At the DFT (LDA) level, Ag3In2Sn3 (space group No. 166) shows an average volume per atom of 21.6 A^3/atom.
According to DFT-HSE06, Ba10N4SeS3 (space group No. 1) has an average volume per atom of 31.0 A^3/atom.
According to DFT-PBEsol, B2 HfIr (space group No. 221) has an average volume per atom of 17.1 A^3/atom.
According to rMS-RPBEl, Y3Pd2In3 (space group No. 189) has an average volume per atom of 23.6 A^3/atom.
At the HSEsol level, Mo4AlGeC2 (space group No. 187) (+1.2% biaxial strain parallel to (10-10)) shows an average volume per atom of 13.1 A^3/atom.
According to DFT-r2SCAN, WCo2Zn (space group No. 123) (-0.8% biaxial strain parallel to (001)) has an average volume per atom of 12.1 A^3/atom.
According to DFT-PBEsol, NbW2Mo8 (space group C2/m) (-1.6% biaxial strain in the (010) plane) has an average volume per atom of 15.2 A^3/atom.
According to DFT-PBEsol, Zr3W3C5 (space group No. 8) has an average volume per atom of 12.2 A^3/atom.
At the DFT-r2SCAN level, In4Al2P5As (space group No. 156) shows an average volume per atom of 24.3 A^3/atom.
According to LAK, Ru3Co2Al5 (space group No. 166) has an average volume per atom of 12.8 A^3/atom.
According to PET-OMat-S (machine-learned potential), Hf3Ni (space group Cmcm) has an average volume per atom of 19.2 A^3/atom.
According to DFT-PBEsol, IrPd5Si3 (space group No. 119) has an average volume per atom of 14.9 A^3/atom.
At the DFT-PBEsol level, GdCoGe3 (space group No. 107) shows an average volume per atom of 17.3 A^3/atom.
According to DFT-HSE06, Ir2Ni (space group P-3m1) (+0.75% biaxial strain in the (11-20) plane) has an average volume per atom of 13.1 A^3/atom.
At the DFT-PBEsol level, Sr2FeCrSe6 (space group No. 225) (4 GPa) shows an average volume per atom of 21.6 A^3/atom.
According to DFT-HSE06, Mg3Zn3S4Se2 (space group No. 156) (+2% uniaxial deformation along [1-100]) has an average volume per atom of 22.6 A^3/atom.
According to DFT-PBEsol, Co5Pd3 (space group R3m) (at 10 GPa) has an average volume per atom of 11.7 A^3/atom.
At the DFT-PBEsol level, BaScLiSSe2 (space group Cmcm) shows an average volume per atom of 22.7 A^3/atom.
At the DFT-r2SCAN level, LaAuTe2 (space group No. 58) shows an average volume per atom of 35.1 A^3/atom.
According to r2SCAN+rVV10, TaAg5Zn4 (space group P4/mmm) has an average volume per atom of 15.6 A^3/atom.
At the LAK level, Ce2HfO6 (space group No. 164) shows an average volume per atom of 12.8 A^3/atom.
At the DFT-r2SCAN level, KVN2 (space group No. 227) shows an average volume per atom of 17.3 A^3/atom.
According to DFT-r2SCAN, W2CrMn3 (space group No. 166) (remark: doubtful) has an average volume per atom of 13.0 A^3/atom.
According to r2SCAN+rVV10, NbMnRuGa (space group No. 216) (remark: doubtful) has an average volume per atom of 14.8 A^3/atom.
At the rVV10 level, CHCl3 (space group No. 173) (3 GPa) shows an average volume per atom of 16.9 A^3/atom.
According to DFT-PBEsol, RbLiSnF6 (space group No. 149) has an average volume per atom of 16.9 A^3/atom.
According to DFT-PBEsol, alpha-Ti3C2Si (+3% biaxial strain parallel to (10-10)) has an average volume per atom of 12.3 A^3/atom. In the lab, unstrained Ti3C2Si (P63/mmc) shows a volume of 11.96 Å³/atom (diffraction).
According to DFT-PBEsol, BaCaCu4O6 (space group Pmm2) has an average volume per atom of 13.4 A^3/atom.
At the DFT-PBEsol level, BeCdPb2As4 (space group No. 82) (-1.2% uniaxial deformation along [110]) shows an average volume per atom of 25.9 A^3/atom.
According to rVV10, IrPtSi2 (space group No. 26) has an average volume per atom of 15.4 A^3/atom.
At the DFT-PBEsol level, Pd3In7 (space group No. 229) shows an average volume per atom of 21.0 A^3/atom.
According to DFT-PBEsol, Cu2HgSnTe4 (space group I-42m) has an average volume per atom of 29.5 A^3/atom.